According to DFT-PBEsol, AuInO2 in R-3m, rhombohedral has a Θ_D (elastic) of 258.1 K.
When TiRhAs (Pnma) is measured, the volume is 14.88 Å³/atom (diffraction). According to DFT (LDA), TiRhAs in F-43m, cubic has a volume of 16.2 Å^3/atom.
Experiment gives CuSbS2 (Pnma) a formation enthalpy of -126.9 kJ/mol, or -0.3288 eV/atom (powder, 298 K, EMF with a Cu+ solid electrolyte). According to r2SCAN+SOC, chalcostibite CuSbS2 in Pnma, orthorhombic (remark: doubtful: it includes the strain energy of another functional's geometry) has a formation energy of -0.33 eV/atom.
According to r2SCAN+D3(BJ), Ca2AlGaSb2O10 in C2 has a theoretical bandgap energy of 3.56 eV.
According to DFT-PBEsol, TaNiSi in F-43m, cubic (-1% (001) biaxial strain) (remark: without LO-TO splitting) has a highest phonon wavenumber at q = 0 (without LO–TO splitting) of 321 cm-1.
At the HISS level, Ga2NAs in P3m1, trigonal (-1% (0001) biaxial strain) shows a theoretical bandgap energy of 0.00 eV.
At the mBEEF level, NbWC in P4/nmm shows a density of electronic states g(E) within roughly 0.2 eV on either side of the Fermi level of 0.477 states/eV per atom.
In the lab, unstrained PbO (P4/nmm) shows a smallest direct gap of 2.84 eV (300 K, optical absorption). At the DFT (LDA) level, alpha-PbO in P4/nmm (+3% uniaxial strain along [001]) shows a theoretical E_g^dir of 2.175 eV.
At the DFT-PBEsol level, Mg3CdZn4Se8 in P3m1, trigonal shows an elastic stiffness coefficient c13 of 36.46 GPa, an elastic stiffness coefficient c33 of 97.94 GPa, an elastic stiffness coefficient c44 of 16.06 GPa, a Poisson's ratio (Hill) of 0.340, an isotropic aggregate V_P of 4.223 km/s and a S-wave velocity of the polycrystalline material of 2.080 km/s.
At the PET-OMat-S (machine-learned potential) level, TiIrNiGe in I-4m2, tetragonal shows a compression modulus of 199 GPa.
According to DFT-PBEsol, NbTa2VC2 in Pm, monoclinic has a volume of 13.0 Å^3/atom.
According to DFT-PBEsol, LiC2Se2 in C2/m, monoclinic has a formation energy of 0.14 eV/atom.